First-principles data

Crystal, Space group, System, Functional, Remark, Result, measured
ordered Mn2FeGe0.5Si0.5, P-4m2, "Ge_Mn⁰ (site 1 of 3), vs. pure elements, 32 atoms/cell", PET-OMat-S (machine-learned potential), -, defect formation energy 0.75 eV, -
MgCeNi4, F-43m, -, DFT (r2SCAN), "doubtful: the moment doesn't fit the electron count, so bands are partly filled on this k-mesh", largest spin moment on one atom 0.118 μB, -
TaRh, Pmma, "Ti_Ta (site 1 of 2), 1 of 12 replaced", DFT (r2SCAN), -, substitution energy -0.45 eV, -
ZrIrSn, Pnma, -, DFT (PBEsol), -, density of states within about 0.4 eV of the Fermi level 0.513 states/eV per atom, -
V3B2, P4/mbm, "Te_B, 1 of 12 replaced", DFT (r2SCAN), -, density of states within about 0.4 eV of the Fermi level 0.389 states/eV per atom, -
hexagonal barium bromide, -, -, DFT (PBEsol), -, volume 32.9 Å³ per atom, BaBr2 (Pnma): volume = 33.90 Å³/atom (diffraction)
TiNb, -, "(110)-oriented film, ca. 10 Å thick, outermost niobium exchanged for tantalum", hybrid DFT (HSE06), -, density of states within about 0.2 eV of the Fermi level 1.321 states/eV per atom, -
scandium(III) selenide (001), Fddd, t_film = 22.8 Å, N12, -, ionization potential 4.90 eV, -
CaAg2Sn (001), Pmmn, t_film = 10.6 Å, DFT (LDA), -, work function 3.58 eV, -
Rb3KAu2Sb2, Pm, "Sr substituting for Rb (site 1 of 3), 1 in 12", DFT (PBEsol), doubtful, substitution energy 0.12 eV, -
SnGeS2Se2, P21/m, "sheet, 3 layers", rev-vdW-DF2, -, hole mass (harmonic mean over directions) 0.423 m_e, -
Ag5Al3, R3m, "Ga substituting for Al (site 1 of 3), 1 in 12", OFR2, -, density of states within about 0.4 eV of the Fermi level 0.279 states/eV per atom, -
HfTi2VO8, Cm, "N_O (site 2 of 8), 1 of 32 replaced", r2SCAN+D3(BJ)-ATM, doubtful: it includes the strain energy of another functional's geometry, substitution energy 4.32 eV, -
BaMgAsF, P4/nmm, -, hybrid DFT (HSE06), -, energy of formation -2.23 eV per atom, -
CoCuSnBi, P3m1, "Bi_i⁰, simulation box of 36 atoms", HSEsol, -, density of states within about 0.4 eV of the Fermi level 0.380 states/eV per atom, -
Ta2NbV3N6, P-6, -, mBEEF, -, density of states within about 0.4 eV of the Fermi level 0.246 states/eV per atom, -
SrLa2Cu6 (10-10), P6/mmm, t_film = 19.1 Å, HSEsol, doubtful: it includes the strain energy of another functional's geometry, surface energy 1.18 J/m², -
Cs2VCl4Br2, I4/mmm, "Rb_Cs, 1 of 8 replaced", hybrid DFT (HSE06), -, density of states within about 0.4 eV of the Fermi level 0.000 states/eV per atom; net spin moment of the cell 4 μB; largest spin moment on one atom 1.010 μB, -
CaAl2B2O7, R32, "In_Al, 1 of 8 replaced", hybrid DFT (HSE06), -, lattice constant a 4.829 Å; lattice constant c 24.01 Å; mean distance from the doped site to its 4 nearest neighbours 2.009 Å; change in volume per atom 2.594 %, -
CuAgZnSiTe4, C2, -, SevenNet-l3i5 (machine-learned potential), -, volume 28.9 Å³ per atom, -
RbGdO2 (11-20), R-3m, t_film = 7.0 Å, DFT (PBEsol), -, largest spin moment on one atom 6.819 μB, -
Nb2Ni7, C2/m, "(001) surface, 11.7 Å film", DFT (r2SCAN), -, mean distance to the nearest neighbour 2.399 Å; distance between the film's outermost nuclei 9.956 Å; shortest distance between two atoms 2.281 Å, -
CuAl5, P-6m2, "V_Al⁰ (site 3 of 3), 24-atom host supercell, Cu-rich regime", DFT (LDA), doubtful: it includes the strain energy of another functional's geometry, defect formation energy 0.76 eV, -
K2NaScF6, I4/m, "(100) surface, 11.9 Å film", DFT (r2SCAN), -, ionization potential 7.11 eV, -